According to r2SCAN+D4, Be$_2$CLi$_2$Te (#99) has a near-Fermi-level density of states (DOS, window half-width ≈ 0.2 eV) of 0.154 states/eV per atom.
According to MACE-MPA-0 (machine-learned potential), HfO$_8$Ti$_2$Zr (#89) has a mean atomic volume of 11 A^3/atom.
At the DFT-LDA level, strontium hafnate (#221) (at 20 GPa) shows a calculated band gap of 3.9 eV. Experimentally, SrHfO3 (cubic perovskite, Pm-3m) at ambient pressure has a band gap of 6.1 eV.
According to r²SCAN, B$_2$NbSc (#26) has a unit-cell parameter a of 3.152 Å, a b of 4.885 Å, a unit-cell edge length c of 6.383 Å, a crystallographic density D$_x$ of 5.389 g/cc and a mean nearest-neighbour (NN) spacing of 2.137 Å.
According to GGA-PBEsol, Co$_2$Pd$_2$RuSi$_{10}$ (#107) (at 12 GPa) has a unit-cell parameter a of 3.710 Å, a unit-cell edge length c of 29.02 Å, a crystallographic density D$_x$ of 5.925 g/cc, a mean nearest-neighbour (NN) spacing of 2.320 Å and an average Pd-site bond length (8 nearest neighbors) of 2.436 Å.
According to PET-OMat-S+D3(BJ) (machine-learned potential), Cs6ZnSnTe6 (Cm) has a polycrystalline shear modulus in the Voigt-Reuss-Hill approximation of 4.18 GPa and a Hill-averaged Young's modulus of 11.20 GPa.
According to GGA-PBEsol, GeSi2C2Sn (P3m1) (+3.6% biaxial strain in the (0001) plane) has a mean atomic volume of 16 A^3/atom.
At the PET-OMat-S+D3(BJ) (machine-learned potential) level, WMoS2Te2 (P3m1) (+6.75% shear strain between [1-100] and [0001]) shows an elastic strain energy of 1.655 meV/atom and a σ$_{shear}$ of -0.102 GPa.
According to HSE06@PBE, thortveitite-type indium germanate (#12) (+0.5% uniaxial strain along [001]) has a calculated minimum direct band gap of 3.756 eV. Experimentally, unstrained In2Ge2O7 (C2/m) has a band gap of 4.43 eV.
At the GGA-PBE level, Ta6NbNi6C8 (P6/m) shows a magnetization M of 0.0 Bohr magnetons per atom.
At the RPBE level, Cs$_2$F$_6$NiTl (#225) (at 5 GPa) shows a magnetization M of 0.1 Bohr magnetons per atom.
According to DFT-LDA, HfMoS$_8$V$_2$ (#10) has an average Mo-site bond length (6 nearest neighbors) of 2.378 Å.
At the GGA-PBEsol level, BST50 (#38) shows an electron effective mass of 0.62 m_e.
According to rSCAN, As$_2$CaMn$_2$ (#164) (-1% biaxial strain in the (0001) plane) has a calculated minimum direct band gap of 1.052 eV.
At the GGA-PBE level, AuCoIn$_2$Li$_4$ (#160) (remark: doubtful: it includes the strain energy of another functional's geometry) shows an E$_{form}$ of -0.2 eV atom⁻¹.
According to MS2, lithium bismuthide (#194) has a mean atomic volume of 21 A^3/atom.
At the GGA-PBEsol level, BaO$_9$Sr$_2$Ti$_3$ (#164) shows an E$_{form}$ of -3.3 eV atom⁻¹.
According to PET-OMat-S+D3(BJ) (machine-learned potential), tetragonal germania has a mean atomic volume of 10 A^3/atom. As measured, it has a volume of 9.22 Å³/atom (diffraction).
At the GGA-PBE level, AlAs$_2$CaLi (#47) (on the lattice of LiCaAlP2) (remark: doubtful) shows a near-Fermi-level density of states (DOS, window half-width ≈ 0.2 eV) of 0.479 states/eV per atom.
At the DFT-LDA level, Ba$_2$ClP (#166) (+4.5% uniaxial strain along [1-100], other dimensions held) shows an elastic strain energy of 12.50 meV/atom and a longitudinal stress in uniaxial tension (+) or compression (−) of 2.726 GPa.
According to r²SCAN, hexagonal erbium disilicide (-3% biaxial strain in the (0001) plane) (remark: doubtful: the run may have ended in a false, metastable or unconverged electronic or spin state) has a magnetization M of 0.8 Bohr magnetons per atom.
At the GGA-PBEsol level, HfZrO4 (P21) (remark: doubtful) shows a hole conductivity effective mass (directional harmonic mean) of 2.671 m_e.
According to mBJ, anti-PbCl2-type rubidium sulphide has a calculated minimum direct band gap of 4.342 eV.
At the GGA-PBE level, Al$_2$Ga$_3$In$_3$N$_8$ (#8) (-1.5% biaxial strain in the (100) plane) shows an electron effective mass of 0.12 m_e.
At the LDA (VWN) level, TaNb3N4 (C2) (C2 order with 38% unlike pairs) shows a calculated band gap of 0.0 eV.
At the r2SCAN+rVV10 level, C14 Al$_2$Hf (+0.8% biaxial strain in the (0001) plane) shows a near-Fermi-level density of states (DOS, window half-width ≈ 0.4 eV) of 0.323 states/eV per atom.
According to GGA-PBEsol, As$_2$In$_3$Sb (#8) has a mean atomic volume of 30 A^3/atom.
According to r²SCAN, Al$_3$As$_2$N (#119) has a mean atomic volume of 18 A^3/atom.
At the GGA-PBE level, CoCu (#194) shows a bare c-axis plasma frequency ω$_p$,c of 5.699 eV, a directionally averaged resistivity–mean free path product of 6.578 10⁻¹⁶ Ω m², a ρ$_{0λ}$ within the basal plane of 5.879 10⁻¹⁶ Ω m² and a ρλ along the c-axis of 8.631 10⁻¹⁶ Ω m².
At the GGA-PBE level, GePd$_2$Pt$_2$Si$_3$ (#6) shows a near-Fermi-level density of states (DOS, window half-width ≈ 0.2 eV) of 0.279 states/eV per atom.
At the HSE06@PBE level, orthorhombic Ca2Si (Pnma) shows a calculated minimum direct band gap of 0.675 eV. Experiment gives it a band gap of 0.9 eV (298 K).
At the GGA-PBEsol level, FLi$_2$MnO$_2$ (#9) (-1% biaxial strain in the (001) plane) shows a magnetization M of 0.7 Bohr magnetons per atom.